Simulation summary

At the HSE03 level, the In_Sn defect (6-fold site) in ordered Sn1.5GeSi0.5N4 (C2/m) (1 in every 6 substituted) shows a calculated largest eigenvalue gap in the neighborhood of the Fermi level of 1.145 eV, a calculated electronic gap between occupied and empty levels of 0.000 eV, a net μ_spin per cell of 1 Bohr magnetons and a highest spin magnetic moment among all atomic sites of 0.153 Bohr magnetons.

According to DFT-PBE, the Na_K defect (site 1 of 2) in AuKC2N2 (R-3) (1 in every 6 substituted) has a calculated largest eigenvalue gap in the neighborhood of the Fermi level of 2.744 eV and a calculated electronic gap between occupied and empty levels of 2.744 eV.

According to DFT-PBE, Hf substituting for Nb in rhombohedral KNbO3 (R3m) (1 in 7) has a calculated largest eigenvalue gap in the neighborhood of the Fermi level of 2.008 eV and a calculated electronic gap between occupied and empty levels of 0.000 eV.

At the DFT-r2SCAN level, the Pb_Sc defect in ordered Sc0.25In0.75N (Pm) (1 in every 4 substituted) shows a calculated largest eigenvalue gap in the neighborhood of the Fermi level of 0.672 eV and a calculated electronic gap between occupied and empty levels of 0.000 eV.

At the DFT-HSE06 level, the Hg_In defect (site 2 of 2) in GaIn5N6 (P31m) (1 in every 15 substituted) shows a calculated largest eigenvalue gap in the neighborhood of the Fermi level of 0.734 eV and a calculated electronic gap between occupied and empty levels of 0.000 eV.

At the HSE06@PBE level, a neutral O vacancy (site 8 of 8) in MgZnO2 (Cm) (32-atom cell) shows a calculated largest eigenvalue gap in the neighborhood of the Fermi level of 2.263 eV and a calculated electronic gap between occupied and empty levels of 2.263 eV. In experiments on Mg0.5Zn0.5O (alloy), the band gap is 4.5 eV (film).

At the DFT-HSE06 level, In2Sc4Y2CN7 (Fdd2) (large pair separation) (remark: doubtful: the moment doesn't fit the electron count, so bands are partly filled on this k-mesh) shows a calculated largest eigenvalue gap in the neighborhood of the Fermi level of 1.023 eV, a calculated electronic gap between occupied and empty levels of 0.000 eV, a net μ_spin per cell of 1 Bohr magnetons and a highest spin magnetic moment among all atomic sites of 0.181 Bohr magnetons.

According to GLLB-SC, cubic SrTiO3 (Pm-3m) has a calculated largest eigenvalue gap in the neighborhood of the Fermi level of 3.954 eV and a calculated electronic gap between occupied and empty levels of 3.954 eV. When SrTiO3 (Pm-3m) is measured, the band gap is 3.25 eV (perovskite, indirect).

According to DFT (LDA), the neutral V_O defect (next to 2 Al and 1 Ge) in Al2Ga2GeO8 (C2/m) (cell size N_atoms = 39) has a calculated largest eigenvalue gap in the neighborhood of the Fermi level of 2.243 eV and a calculated electronic gap between occupied and empty levels of 2.243 eV.

According to DFT-r2SCAN, the Si_In defect in ordered Sc0.75In0.25N (C2/m) (1 in every 4 substituted) has a calculated largest eigenvalue gap in the neighborhood of the Fermi level of 1.140 eV and a calculated electronic gap between occupied and empty levels of 0.000 eV.

At the DFT-HSE06 level, the neutral V_Se defect (site 3 of 4) in Bi3TeSe2 (P3m1) (cell size N_atoms = 36) shows a calculated largest eigenvalue gap in the neighborhood of the Fermi level of 0.248 eV and a calculated electronic gap between occupied and empty levels of 0.248 eV.

According to DFT-HSE06, a neutral Bi vacancy in Na3BiSe4 (I-43m) (32-atom cell) has a calculated largest eigenvalue gap in the neighborhood of the Fermi level of 0.694 eV and a calculated electronic gap between occupied and empty levels of 0.000 eV.

According to DFT-PBEsol, the Cr_W defect in a sheet of ordered Mo0.5W0.5Se2 (dopant: Cr, 25%) (remark: doubtful) has a calculated largest eigenvalue gap in the neighborhood of the Fermi level of 1.255 eV and a calculated electronic gap between occupied and empty levels of 1.255 eV.

At the DFT-PBEsol level, the Si_Al defect in AlAuAsBr (Cc) (1 in every 8 substituted) shows a calculated largest eigenvalue gap in the neighborhood of the Fermi level of 0.750 eV and a calculated electronic gap between occupied and empty levels of 0.319 eV.

According to DFT-HSE06, the K_Cs defect in tetragonal Pb2CsBr5 (1 in every 4 substituted) has a calculated largest eigenvalue gap in the neighborhood of the Fermi level of 3.995 eV and a calculated electronic gap between occupied and empty levels of 3.995 eV. In the lab, undoped Pb2CsBr5 (tetragonal, I4/mcm) shows an optical gap of 3.26 eV (powder, UV-visible absorption spectroscopy).

At the DFT-PBE level, the neutral V_O defect (site 4 of 4) in Ta2YLaO8 (C2) (cell size N_atoms = 24) shows a calculated largest eigenvalue gap in the neighborhood of the Fermi level of 2.776 eV and a calculated electronic gap between occupied and empty levels of 1.147 eV.

According to PBE+D3, ordered Ga0.5Al0.5As (P-4m2) (at a (001) biaxial strain of +2%) has a calculated largest eigenvalue gap in the neighborhood of the Fermi level of 0.609 eV and a calculated electronic gap between occupied and empty levels of 0.609 eV.

At the HSEsol level, zincblende CuCl (F-43m) shows a calculated largest eigenvalue gap in the neighborhood of the Fermi level of 2.215 eV and a calculated electronic gap between occupied and empty levels of 2.215 eV. Experiment gives it a band gap of 3.4 eV (direct).

According to DFT-PBEsol, O substituting for Cl (next to 6 K) in K2NaCl3 (P-3m1) (1 in 12) has a calculated largest eigenvalue gap in the neighborhood of the Fermi level of 3.852 eV and a calculated electronic gap between occupied and empty levels of 0.000 eV.

At the DFT-PBEsol level, the neutral V_Al defect in AlBi2ScO6 (R3) (cell size N_atoms = 40) shows a calculated largest eigenvalue gap in the neighborhood of the Fermi level of 2.187 eV and a calculated electronic gap between occupied and empty levels of 0.000 eV.

According to PBE0, the Bi_Pb defect (site 2 of 2) in TiSnPb2O6 (R3m) (1 in every 6 substituted) (remark: doubtful: the moment doesn't fit the electron count, so bands are partly filled on this k-mesh) has a calculated largest eigenvalue gap in the neighborhood of the Fermi level of 2.736 eV, a calculated electronic gap between occupied and empty levels of 0.000 eV, a net μ_spin per cell of 0.778 Bohr magnetons and a highest spin magnetic moment among all atomic sites of 0.637 Bohr magnetons.

According to HSE06@PBE, Sr8H8Br7Cl (C2/m) (near configuration) has a calculated largest eigenvalue gap in the neighborhood of the Fermi level of 4.841 eV and a calculated electronic gap between occupied and empty levels of 4.841 eV.

At the revPBE level, the neutral F_i defect in cubic AlF3 (cell size N_atoms = 32) shows a calculated largest eigenvalue gap in the neighborhood of the Fermi level of 7.363 eV and a calculated electronic gap between occupied and empty levels of 0.000 eV. When undoped AlF3 (R-3c) is measured, the band gap is 11.0 eV (approximate value).

At the HSE06@PBE level, the Pb_Ga defect (site 1 of 3) in GaBN2 (P3m1) (1 in every 12 substituted) shows a calculated largest eigenvalue gap in the neighborhood of the Fermi level of 1.152 eV, a calculated electronic gap between occupied and empty levels of 1.095 eV, a net μ_spin per cell of 1 Bohr magnetons and a highest spin magnetic moment among all atomic sites of 0.156 Bohr magnetons.

According to B3LYP, alpha-CaH2 has a calculated largest eigenvalue gap in the neighborhood of the Fermi level of 4.751 eV and a calculated electronic gap between occupied and empty levels of 4.751 eV.

According to PBE+D4, ordered CdSe0.2Te0.8 (R3m) has a calculated largest eigenvalue gap in the neighborhood of the Fermi level of 0.382 eV and a calculated electronic gap between occupied and empty levels of 0.382 eV. In experiments on CdSe0.2Te0.8 (alloy, F-43m), the band gap is 1.43 eV (photoluminescence).

According to PBE+D3(BJ), a neutral Ga vacancy in InGaO3 (R-3) (40-atom cell) has a calculated largest eigenvalue gap in the neighborhood of the Fermi level of 1.256 eV and a calculated electronic gap between occupied and empty levels of 0.000 eV. Experimentally, undoped InGaO3 (β-Ga2O3 type, C2/m) has a band gap of 3.3 eV (approximate).

According to DFT-r2SCAN, the neutral C_i defect in CrSiTe3 (R-3) (cell size N_atoms = 30) has a calculated largest eigenvalue gap in the neighborhood of the Fermi level of 0.492 eV and a calculated electronic gap between occupied and empty levels of 0.492 eV. Experimentally, undoped CrSiTe3 (layered rhombohedral R-3) has a band gap of 0.4 eV (single crystal, 300 K, UV-visible absorption).

At the DFT-HSE06 level, Ti substituting for Zr in HfZrO4 (Cmmm) (1 in 4) shows a calculated largest eigenvalue gap in the neighborhood of the Fermi level of 4.319 eV and a calculated electronic gap between occupied and empty levels of 4.319 eV.

At the HSE06@PBE level, ordered In0.75Ga0.25P0.5As0.5 (Amm2) shows a calculated largest eigenvalue gap in the neighborhood of the Fermi level of 0.763 eV and a calculated electronic gap between occupied and empty levels of 0.763 eV.

At the r2SCAN+D3(BJ) level, the I_S defect (next to 3 In) in ordered In0.5Ga0.5S0.5Se0.5 (R3m) (1 in every 8 substituted) (remark: doubtful) shows a calculated largest eigenvalue gap in the neighborhood of the Fermi level of 0.779 eV.

At the r2SCAN+D3(BJ)-ATM level, the La_Gd defect in A-type Gd2O3 (1 in every 12 substituted) shows a calculated largest eigenvalue gap in the neighborhood of the Fermi level of 4.136 eV and a calculated electronic gap between occupied and empty levels of 4.136 eV. As measured, undoped Gd2O3 (Ia-3) has a band gap of 5.3 eV (approximate).